Calculated properties

DFT (r2SCAN) gives Zn2Hg2SSe2Te in Amm2 a volume of 27 Å³/atom.
hybrid DFT (HSE06) predicts that BaBiSe2F in P4/nmm (uniaxial [110] strain of +1.5%) has a volume of 27 Å³/atom.
DFT (r2SCAN) predicts that BaPdS2 in Cmcm ((001)-plane biaxial strain: -1%) has a volume of 25 Å³/atom.
DFT (PBEsol) gives YAu2Zn5 in Immm ((001)-plane biaxial strain: +0.75%) a volume of 17 Å³/atom.
In the lab, C10H4Br2N4S4 (P21/c) at ambient pressure shows a volume of 15.41 Å³/atom (296 K, diffraction). HSE06+D3(BJ) predicts that C10H4Br2N4S4 in P2_1/c (P = 4 GPa) has a volume of 12 Å³/atom.
PET-OMat-S (machine-learned potential) gives Mg4Sn3 in Immm (at 2 GPa) a volume of 23 Å³/atom.
DFT (PBEsol) predicts that V6Ga2C in I4/mmm has a volume of 13 Å³/atom.
EAM (force field) predicts that FeCo3Ni3 in P6_3/m has a volume of 11 Å³/atom.
MACE-MPA-0 (machine-learned potential) gives Mn6ZnSn in Pm (P = 2 GPa) (remark: doubtful) a volume of 13 Å³/atom.
DFT (r2SCAN) predicts that Ta2TiCo9 in R3m has a volume of 12 Å³/atom.
DFT (r2SCAN) gives Zr5SnN8 in F-43m a volume of 14 Å³/atom.
Experiment gives unstrained MnTe (P63/mmc) a volume of 25.20 Å³/atom (diffraction). DFT-LDA predicts that zinc-blende MnTe ((111)-plane biaxial strain: +0.75%) has a volume of 28 Å³/atom.
When C2H12B2N2 (P21/c) at ambient pressure is measured, the volume is 7.55 Å³/atom (100 K, diffraction). rVV10 predicts that C2H12B2N2 in P2_1/c (P = 4 GPa) has a volume of 6 Å³/atom.
DFT (PBEsol) predicts that Cr2Pd3Pt5 in Pm (without spin polarization) has a volume of 14 Å³/atom.
DFT (PBEsol) gives TiPd2 in I4/mmm (+3% uniaxial strain along [100]) a volume of 15 Å³/atom.
r²SCAN+D3(BJ) gives HfMoSnS6 in Cm a volume of 21 Å³/atom.
DFT (r2SCAN) gives B20 CrGe in P213 (-1.5% uniaxial strain along [111]) (remark: doubtful) a volume of 14 Å³/atom.
DFT (PBEsol) gives Y8ON in C2 a volume of 28 Å³/atom.
hybrid DFT (HSE06) gives CsInSnF6 in P312 a volume of 24 Å³/atom.
DFT (r2SCAN) predicts that CuRh5Al9 in R3 has a volume of 15 Å³/atom.
SOGGA gives Pt5Cu2Al7 in Cmmm ((001)-plane biaxial strain: -0.8%) a volume of 14 Å³/atom.
PET-OMat-S+D3(BJ) (machine-learned potential) predicts that MgCdZn4Se6 in P3m1 (uniaxial [1-100] strain of -1.5%) has a volume of 24 Å³/atom.
Experimentally, unstrained TaSe2 (P63/mmc) has a volume of 21.58 Å³/atom (diffraction). rev-vdW-DF2 gives TaSe2 in R-3m (uniaxial [1-100] strain of +1.6%) a volume of 22 Å³/atom.
HSE06+D3 predicts that HfS3 in P21/m (+1% uniaxial strain along [010]) has a volume of 21 Å³/atom.
DFT (r2SCAN) gives Rh4CuAl5 in P4/mmm ((001)-plane biaxial strain: -2.4%) a volume of 13 Å³/atom.
MACE-MPA-0+D3(BJ) (machine-learned potential) predicts that MoH3F3 in R3m (P = 8 GPa) has a volume of 8 Å³/atom.
DFT (r2SCAN) predicts that Sn2MnTe4 in C2/m (spins parallel) has a volume of 31 Å³/atom.
PET-OMat-S (machine-learned potential) gives MnRhCoGe in F-43m (uniaxial [111] strain of -1%) a volume of 13 Å³/atom.
DFT (PBEsol) predicts that Mg3Lu4Al in P4/mmm (-1.2% biaxial strain in the (001) plane) has a volume of 24 Å³/atom.
DFT (r2SCAN) predicts that BaLaFeSnO6 in Pc (without spin polarization) has a volume of 13 Å³/atom.
PET-OMat-S (machine-learned potential) gives Fe3Ni7 in C2/m ((001)-plane biaxial strain: +4.5%) a volume of 12 Å³/atom.
DFT (r2SCAN) predicts that Sn2GeTeSe3 in P1 has a volume of 27 Å³/atom.